With DFT-r2SCAN, we obtain for MnGdSi [No. 129] (-0.5% biaxial strain in the (100) plane) a net spin moment of 3.22 μB per atom. Experiment gives unstrained MnGdSi (P4/nmm) a saturation moment per atom of 1.667 μB (magnetisation).

Calculations on SnBi2TeSe4 [No. 1] with OFR2 yield a computed VBM–CBM gap of 0.76 eV.

Calculations on Ni9Os2As [No. 123] with DFT-PBEsol yield an E_form of 0.07 eV atom⁻¹.

Calculations on InAu5 [No. 10] with DFT-r2SCAN yield a V/N of 18.1 Å3/atom.

With r2SCAN+rVV10, we obtain for orthorhombic Ni2Si (-2.25% biaxial strain in the (100) plane, other dimensions held) an electronic density of states near the Fermi level (within about 0.4 eV) of 0.364 states/eV per atom, an energy relative to the unstrained structure of 19.92 meV atom⁻¹ and a direction-averaged in-plane stress σip (positive for tension) of -14.26 GPa.

With HSE06+D3(BJ), we obtain for cinnabar (HgS) [P3221] a V/N of 23.0 Å3/atom. Experiment gives it a volume of 23.55 Å³/atom (diffraction).

Calculations on Ga2In5PSb6 [No. 160] with DFT-r2SCAN yield a computed VBM–CBM gap of 0.00 eV.

With rVV10, we obtain for Ge8H24N6NiO4 [No. 2] a V/N of 12.2 Å3/atom.